Calculated properties

[GGA-PBEsol] Hf4Co2NiPd (Pmm2), 2 + 2 superlattice: ΔE_f = -0.51 eV atom⁻¹
[AM05] Co2Cu (I4/mmm) (remark: doubtful: it includes the strain energy of another functional's geometry): ΔE_f = 0.12 eV atom⁻¹
[r²SCAN] SnHfZn2O6 (R3, no. 146), periodic 1/1 multilayer: m_e* = 0.31 m0
[GGA-PBEsol] HfZrO4 (Pm), 3 + 3 superlattice (remark: doubtful): m_e* = 1.29 m0
[GGA-PBEsol] CdZnFr2As2 (P-6m2, no. 187), periodic 1/1 multilayer: K_0 = 30 GPa
[GGA-PBEsol] Ir2LiSi (Fm-3m, no. 225): ν_H = 0.268, aggregate compressional wave velocity V_P = 5.477 km/s, aggregate shear-wave velocity V_S = 3.086 km/s, elastic-constant Debye temperature T_D = 447.4 K
[rMS-RPBEl] GaAlIn2Zr2Ta2 (P4mm, no. 99), periodic 3/3 multilayer (remark: doubtful: differences from other cells or methods may come from unequal k-meshes, smearings or other settings): electronic density of states near the Fermi level (within about 0.4 eV) = 0.448 states/eV per atom
[AM05] NaLaNiCuAs2 (P-6m2), 2 + 2 superlattice: ΔE_f = -0.63 eV atom⁻¹
[HSE] Hf4Sc2AsP (Amm2, no. 38), periodic 1/1 multilayer: volume per atom = 20.1 Å³ per atom
[GGA-PBEsol] PdNiMgSrSi2 (P2/m, no. 10), periodic 1/1 multilayer: volume per atom = 18.1 Å³ per atom
[r²SCAN] Zn4S2SeTe (I-4): median energy of optical transitions = 5.899 eV
[GGA-PBEsol] SnCuNiCo (Amm2, no. 38), periodic 1/1 multilayer: net spin moment = 0.03 μB per atom
[HSE] WVLa2N4 (P4/mmm, no. 123), periodic 1/1 multilayer: volume per atom = 13.8 Å³ per atom
[MACE-MPA-0 (machine-learned potential)] FeZr6Se2 (P-62m, no. 189): K_0 = 148 GPa
[HSE] W2C (Pbcn) (remark: doubtful: it includes the strain energy of another functional's geometry): ΔE_f = -0.02 eV atom⁻¹; vs experiment: W2C (hexagonal): formation enthalpy -26.4 kJ/mol (298 K)
[r²SCAN] Sc2Se3, sheet (remark: doubtful: it includes the strain energy of another functional's geometry): ΔE_f = -1.90 eV atom⁻¹
[HSE] FeAlAg2S4 (I-4, no. 82): maximum spin magnetic moment on a single atom = 3.840 μ_B
[SevenNet-l3i5 (machine-learned potential)] NbNi3 (P63/mmc): ΔE_f = -0.28 eV atom⁻¹; vs experiment: NbNi3 (Pmmn): formation enthalpy -130 kJ/mol (give or take 0.049, by calorimetry)
[OFR2] VNiGe (P-6m2): electronic density of states near the Fermi level (within about 0.4 eV) = 1.044 states/eV per atom
[GGA-PBEsol] LaCaTeSe (P4mm, no. 99), periodic 4/4 multilayer: volume per atom = 29.3 Å³ per atom
[PET-MAD-S 1.6 (machine-learned potential)] Au2Cu4Pd (P-4m2, no. 115): elastic stiffness c44 = 54.93 GPa, ν_H = 0.363, aggregate compressional wave velocity V_P = 3.846 km/s, aggregate shear-wave velocity V_S = 1.784 km/s, elastic-constant Debye temperature T_D = 243.9 K
[rVV10+SOC] Pb2PtYb (P4/mmm, no. 123): elastic-constant Debye temperature T_D = 136.0 K
[HISS] hcp aluminum (P6_3/mmc, no. 194): electronic density of states near the Fermi level (within about 0.4 eV) = 0.357 states/eV per atom, isotropic shear modulus μ (Hill approximation) = 22.73 GPa, polycrystalline Young's modulus (Hill) = 62.53 GPa, elastic stiffness c11 = 122.2 GPa, elastic stiffness c12 = 60.34 GPa, elastic stiffness c13 = 65.34 GPa; vs experiment: Al (Fm-3m): Young's modulus 71 GPa (350 K); Al (fcc, Fm-3m): shear modulus 26 GPa
[r²SCAN] Pd2Pt2SiGe (P3m1), 1 + 1 superlattice: volume per atom = 15.6 Å³ per atom